Computed values

SnSi3O8 [C2] by RPBE -> calculated VBM–CBM gap 3.81 eV
CaCdO2 [P4/mmm] by DFT-PBEsol -> calculated VBM–CBM gap 0.36 eV; vs measured: Cd0.5Ca0.5O (alloy, Fm-3m): optical gap = 2.83 eV
YBiAl2O6 [I-42m, tetragonal] by PBEsol0 -> calculated VBM–CBM gap 4.40 eV
GaAlN2 [Cm], +1.2% biaxial strain in the (001) plane by HSE06@PBE -> calculated VBM–CBM gap 3.90 eV
Li2TaSbO6 [R-3] by LDA (VWN) -> calculated VBM–CBM gap 2.82 eV
Nb6BC3 [Amm2, orthorhombic] by DFT-r2SCAN -> calculated VBM–CBM gap 0.00 eV
Cs4TiSnCl12 [P4/mmm] by HSEsol -> calculated VBM–CBM gap 3.68 eV
Ge7C [P3m1, trigonal], (0001) in-plane biaxial strain of +1.6%, no out-of-plane cell relaxation by DFT-PBEsol -> calculated VBM–CBM gap 0.00 eV
MoReS2Te2, isolated sheet by DFT-PBE -> calculated VBM–CBM gap 0.00 eV
In3GaTe2Se2 [Cm, monoclinic], uniaxial strain ε = -1% along [100] by DFT (LDA) (remark: doubtful: the gap is so narrow that the bands may be crossed or inverted) -> calculated VBM–CBM gap 0.10 eV
MoTiCr2N4 [P2/m] by DFT-r2SCAN (remark: doubtful) -> calculated VBM–CBM gap 0.00 eV
FeCo7 [Fmmm, orthorhombic], ε_biax = -2% in the (010) plane by DFT-PBE -> calculated VBM–CBM gap 0.00 eV
ferroelectric LiTaO3 [R3c] by HSE06@PBE -> calculated VBM–CBM gap 5.66 eV; vs measured: band gap = 4.64 eV (optical absorption edge)
Sr2HfPbO6 [C2/m, monoclinic] by DFT-r2SCAN -> calculated VBM–CBM gap 2.77 eV
wurtzite beryllium oxide [P6_3mc, hexagonal], +3% uniaxial deformation along [0001], cell otherwise fixed by TPSS -> calculated VBM–CBM gap 7.38 eV; vs measured: unstrained BeO (P63mc): band gap = 10.6 eV
bismuth arsenide (BiAs) [R3m, rhombohedral], in the BiSb lattice by DFT-PBEsol -> calculated VBM–CBM gap 0.00 eV
Sr3AsSb [Pm-3m, cubic], at 0.5 GPa by DFT-HSE06 -> calculated VBM–CBM gap 0.83 eV
KLiBi2O6 [R32, rhombohedral], uniaxial strain ε = -3% along [1-100] by DFT (LDA) -> calculated VBM–CBM gap 0.22 eV
aluminum phosphide (AlP) [F-43m, cubic], in the AlAs lattice by HSE06@PBE -> calculated VBM–CBM gap 2.47 eV; vs measured: unstrained AlP (cubic, F-43m): band gap = 2.4 eV (298 K)
Li6SbBi [R-3m], +1% biaxial strain in the (0001) plane by HSE06@PBE -> calculated VBM–CBM gap 0.94 eV
indium monotelluride (InTe) [P6_3/mmc, hexagonal] by r²SCAN+D3(BJ) -> calculated VBM–CBM gap 0.70 eV; vs measured: InTe (P63/mmc): band gap = 1.8 eV (film, 2 layers, scanning tunnelling spectroscopy)
Cs2CdHgF6 [Fm-3m] by LDA (VWN) -> calculated VBM–CBM gap 1.52 eV
LaLuAl2O6 [P-3m1], at 9 GPa by rev-vdW-DF2 -> calculated VBM–CBM gap 3.56 eV
CuAu-type InGaP2, ε_biax = -2% in the (001) plane by revPBE -> calculated VBM–CBM gap 0.92 eV; vs measured: unstrained InGaP2 (alloy, F-43m): band gap = 1.9 eV (295 K)